Calculations on rhombohedral Hf2Ti2CN3 in R-3m (uniaxial strain ε = +1.5% along [0001]) with SevenNet-l3i5 (machine-learned potential) yield a volume of 11.0 Å^3/atom.
With r²SCAN+D3(BJ)-ATM, we obtain for hexagonal mercury monoxide (uniaxial strain ε = +1.5% along [1-100]) a computed bandgap energy of 1.68 eV. Experimentally, unstrained HgO (Pnma) has a band gap of 1.9 eV (powder).
Calculations on Pt2Pd2GeSi3 in Pm with SCAN yield a density of electronic states g(E) within roughly 0.2 eV on either side of the Fermi level of 0.235 states/eV per atom.
Calculations on hexagonal AgAl7 in P-6m2 with PET-OMat-S (machine-learned potential) yield a bulk modulus of 77 GPa.
With PBEsol, we obtain for SrPbHf2O6 in Amm2 an effective mass of electrons of 0.74 mₑ.
Calculations on Fe3O4 in I41md with PBEsol yield a density ρ of 5.335 g/cc, a mean distance to the closest neighbouring atom of 1.874 Å, a unit cell dimension a of 5.822 Å, a unit-cell parameter c of 8.503 Å and a Fe-site bond length averaged over the 4 nearest neighbours of 1.946 Å. In experiments on Fe3O4 (Fd-3m), the density is 5.2 g/cm³ (293 K).
With PBEsol, we obtain for orthorhombic ScTaGa2As2 in F222 (+1% (100) biaxial strain) a density of electronic states g(E) within roughly 0.2 eV on either side of the Fermi level of 0.406 states/eV per atom, an E(ε) − E(0) of 2.648 meV atom⁻¹ and a mean in-plane stress σ_∥ (positive = tensile) of 2.561 GPa.
With PBEsol, we obtain for orthorhombic Na4Pd3AuPb4 in C222 a volume of 22.4 Å^3/atom.
Calculations on trigonal B2AlP2As in P3m1 (uniaxial strain ε = +1.2% along [0001]) with PBE yield an E(ε) − E(0) of 1.748 meV atom⁻¹ and a longitudinal stress in uniaxial tension (+) or compression (−) of 3.205 GPa.
Calculations on orthorhombic Si2GeO6 in C222 with PBEsol yield an enthalpy of formation of -2.46 eV atom⁻¹.
Calculations on titanium(IV) oxide(B) in C2/m with GFN1-xTB (tight binding) yield a Debye temperature (elastic) of 604.1 K. In experiments on TiO2 (rutile, P42/mnm), the Debye temperature is 760 K.
Calculations on tetragonal PbSrZr2O6 in P4/mmm with r2SCAN yield a density ρ of 6.633 g/cc, a mean distance to the closest neighbouring atom of 2.245 Å, a unit cell dimension a of 4.155 Å, a unit-cell parameter c of 8.314 Å and a smallest separation between any lead atom and another atom of 2.938 Å.
With r2SCAN, we obtain for trigonal MgCdZnSe3 in P3m1 (fixed MgCdZnS3 cell) an effective mass of electrons of 0.16 mₑ.
Calculations on trigonal Mg4CdSnO6 in P-3m1 with PBE yield a volume of 11.7 Å^3/atom.
With PBEsol, we obtain for monoclinic CoNi4Si10 in C2/m a shortest Ni–neighbor distance in the first coordination shell of 2.313 Å and a largest Ni–ligand distance in the first coordination shell of 2.351 Å.
Calculations on monoclinic HfPtS4 in P2/m with MS2 yield a hole eff. mass (directional harmonic avg.) of 0.649 mₑ.